Q: What does r2SCAN+D4+SOC give for Ag₄Zn₄Al₃GaTe₁₂ in P1, triclinic (remark: doubtful: it includes the strain energy of another functional's geometry)?
A: The energy relative to the composition-weighted average of AgZnGaTe₃ and AgZnAlTe₃ in their Cm forms is 0.175 meV atom⁻¹.

Q: What does BEEF-vdW give for a Ga_Cu× center in CuGa₂Te₄ in P-42m, tetragonal (28-site supercell, all Δμ = 0 relative to the elemental phases) (remark: doubtful: it includes the strain energy of another functional's geometry)?
A: The ΔE_f is -0.8 eV.

Task: estimate the r2SCAN result for the (010) surface of CsHgBrI2 in P21/m (16.8 Å film).
Answer: average nearest-neighbor distance 2.874 Å, slab thickness between the outermost nuclei 14.17 Å and shortest nearest-neighbor distance 2.588 Å

Q: What does SevenNet-0 (machine-learned potential) give for TiNb₃Ir₄Co₄ in Imm2, orthorhombic?
A: The formation energy is -0.4 eV per atom.

Task: estimate the MACE-MPA-0 (machine-learned potential) result for CuGa₂AsSe₂(010) surface in Cmc2₁, orthorhombic (film 6.8 angstroms in thickness).
Answer: surface energy per unit area 0.2 J m⁻²

Task: estimate the PET-MAD-S 1.6 (machine-learned potential) result for a Zrᵢ× center in Zr₂Sn in Pnma, orthorhombic (supercell size: 24 atoms, chemical potential limit: Zr-rich).
Answer: ΔE_f 4.2 eV

Q: What does r2SCAN give for the (001) surface of BaSr in Fd-3m (9.6 Å film)?
A: The work function φ is 2.4 eV.

Q: What does r2SCAN-L give for a P_Se center (3-fold site) in Co₄InSe₈ in I-4m2, tetragonal (1 out of 16)?
A: The substitutional energy is 0.5 eV.

Task: estimate the r2SCAN+D3(BJ) result for Cu₃AlIn₂Se₆ in C2, monoclinic.
Answer: bulk modulus B 30 GPa

Q: What does HSE03 give for a Zn_Pt center (site 3 of 4) in MoPt₉In₂ in P4/mmm, tetragonal (1 out of 18)?
A: The density of states within about 0.4 eV of the Fermi energy is 0.450 states/eV per atom.

Task: estimate the PBEsol result for a Ca_Sr center in Sr₂Pd₄InAs₃ in C222, orthorhombic (1 out of 6).
Answer: substitutional energy 0.2 eV

Task: estimate the r2SCAN result for a V_Fe× center in MgLa₂FeO₆ in R-3, rhombohedral (40-atom simulation cell) (remark: doubtful).
Answer: density of states within about 0.4 eV of the Fermi energy 0.276 states/eV per atom, spin polarization near E_F 28.52 %, total spin moment per cell 8.001 μ_B and highest spin moment of any atom 2.478 μ_B

Task: estimate the r2SCAN result for WRuCuNi in Pmmm, orthorhombic.
Answer: shear sound speed (polycrystalline) 2.696 km/s and Debye temperature from elastic constants 385.0 K

Task: estimate the r2SCAN result for Ge substituting for Al in CuGa4Al in I4/mcm (1 in 4).
Answer: density of states within about 0.4 eV of the Fermi energy 0.312 states/eV per atom

Task: estimate the PBEsol result for the (11-20) facet of strontium hexafluorotitanate (SrTiF₆) in R-3m, rhombohedral (film 7.2 angstroms in thickness).
Answer: surface energy per unit area 0.1 J m⁻²

Q: What does HSE06 give for the (10-10) surface of Zr3Ni4Si2 in P-62m (16.3 Å film)?
A: The calculated band gap is 0.0 eV.

Q: What does MEAM (force field) give for the (001) surface of Ti2Pt3 in Cmcm (4.6 Å film) (remark: doubtful: the cell's symmetry or starting geometry may have kept it from a lower structure)?
A: The surface energy per unit area is 2.3 J m⁻².

Q: What does PBEsol give for a (001) surface slab of nickel monosilicide (NiSi) (~11 Å thick)?
A: The work function φ is 4.5 eV.

Q: What does PET-OMat-S (machine-learned potential) give for Ti₂TaNi₂Al₅ in P4/mbm, tetragonal?
A: The elastic tensor component C44 is 99.25 GPa, the Poisson's ratio (Voigt–Reuss–Hill average) is 0.277, the v_L (polycrystal) is 6.233 km/s, the shear sound speed (polycrystalline) is 3.462 km/s and the Debye temperature from elastic constants is 465.7 K.

Q: What does HSEsol give for the (100) surface of SrCuNiP2 in I-4m2 (6.0 Å film)?
A: The calculated band gap is 0.0 eV.

Task: estimate the PBEsol result for the (001) surface of RbFeS2 in C2/c (7.2 Å film).
Answer: surface energy per unit area 0.6 J m⁻²

Task: estimate the HISS result for MgCd8 in I4/mmm.
Answer: mean atomic volume 22 Å^3/atom

Q: What does MS0 give for Mg₂Zn₅CdSe₈ in P1, triclinic (closely spaced dopants) (remark: doubtful: it includes the strain energy of another functional's geometry)?
A: The defect–defect interaction energy (negative if attractive) is -0.125 eV.

Experimentally, bulk LaAlO3 (R-3c) has a band gap of 5.6 eV (single crystal, optical measurement).
Q: What does HSE06 give for the (010) facet of lanthanum aluminate (LaAlO₃) in C2/c, monoclinic (film 9.8 angstroms in thickness)?
A: The calculated band gap is 4.3 eV.

Q: What does r2SCAN give for Na substituting for Mo in Mo in Im-3m (1 in 32)?
A: The cell parameter a is 3.153 Å, the ⟨d⟩ from the doped site to its 8 NNs is 2.789 Å and the atomic volume change ΔΩ/Ω_0 is 0.207 %.

Task: estimate the HSE06 result for Hf₅NbIn₂(100) surface in I4/mmm, tetragonal (film 4.3 angstroms in thickness).
Answer: calculated band gap 0.0 eV

Task: estimate the r2SCAN+D3(BJ) result for a V_S× center (site 3 of 4) in TaNb₂WS₈ in Imm2, orthorhombic (24-site supercell, all Δμ = 0 relative to the elemental phases).
Answer: ΔE_f 2.6 eV

Q: What does r2SCAN+D3(BJ) give for In substituting for Sc in ScSb3S6 in P21/m (1 in 4)?
A: The cell parameter a is 10.96 Å, the b-axis lattice constant is 3.729 Å, the c is 11.63 Å, the ⟨d⟩ from the doped site to its 8 NNs is 2.846 Å and the atomic volume change ΔΩ/Ω_0 is 1.081 %.

Task: estimate the PBEsol result for a Ga_Sn center in SnSb₁₁ in P3m1, trigonal (1 out of 4).
Answer: substitutional energy 0.3 eV

Q: What does PET-MAD-S 1.6 (machine-learned potential) give for Cu8Sb in I4/mmm?
A: The elastic tensor component C44 is 59.07 GPa, the Poisson's ratio (Voigt–Reuss–Hill average) is 0.343, the v_L (polycrystal) is 4.359 km/s, the shear sound speed (polycrystalline) is 2.130 km/s and the Debye temperature from elastic constants is 304.8 K.

Q: What does rVV10 give for SbSeS in Cm, monoclinic?
A: The calculated band gap is 0.7 eV.

Task: estimate the r2SCAN result for Ba₄ZrTa₃O₁₂ in R-3m, rhombohedral.
Answer: density of states within about 0.4 eV of the Fermi energy 0.171 states/eV per atom